First-principles data

Co4Fe5 (I4/mmm)
functional: DFT-r2SCAN
shear modulus: 110 GPa
E-modulus: 280 GPa

iridium trifluoride (IrF3) (R-3c)
functional: r2SCAN+rVV10
shear modulus: 30 GPa
E-modulus: 80 GPa

Y3CsF10 (Fm-3m)
functional: DFT-r2SCAN
shear modulus: 46 GPa
E-modulus: 120 GPa

disodium tungstate (Na2WO4) (Cmcm)
functional: DFT-r2SCAN
shear modulus: 20 GPa
E-modulus: 52 GPa

Ca2BeSO4F4 (Amm2)
functional: r2SCAN+rVV10
shear modulus: 33 GPa
E-modulus: 86 GPa

SnMgK2Se2S2 (P-421m)
functional: DFT-PBEsol
shear modulus: 14 GPa
E-modulus: 35 GPa

Hf3KN4 (R-3m)
functional: DFT-r2SCAN
shear modulus: 104 GPa
E-modulus: 257 GPa

AlGaFeSe4 (P3m1)
functional: DFT-r2SCAN
shear modulus: 15 GPa
E-modulus: 39 GPa

hexagonal GaYO3 (P63cm)
functional: DFT-r2SCAN
shear modulus: 80 GPa
E-modulus: 208 GPa

ordered BeGe0.4Si0.6N2 (C222)
functional: DFT-r2SCAN
shear modulus: 178 GPa
E-modulus: 426 GPa

niobium(V) oxide (Nb2O5) (P21/c)
functional: DFT-r2SCAN
shear modulus: 61 GPa
E-modulus: 159 GPa
measured: Nb2O5 (P2/m): shear modulus 58.5 GPa (polycrystal, 295 K, sonic resonance); Nb2O5 (phase not stated): Young's modulus 180 GPa (298 K)

Co3BaO6 (Cmcm)
functional: r2SCAN+rVV10
shear modulus: 58 GPa
E-modulus: 150 GPa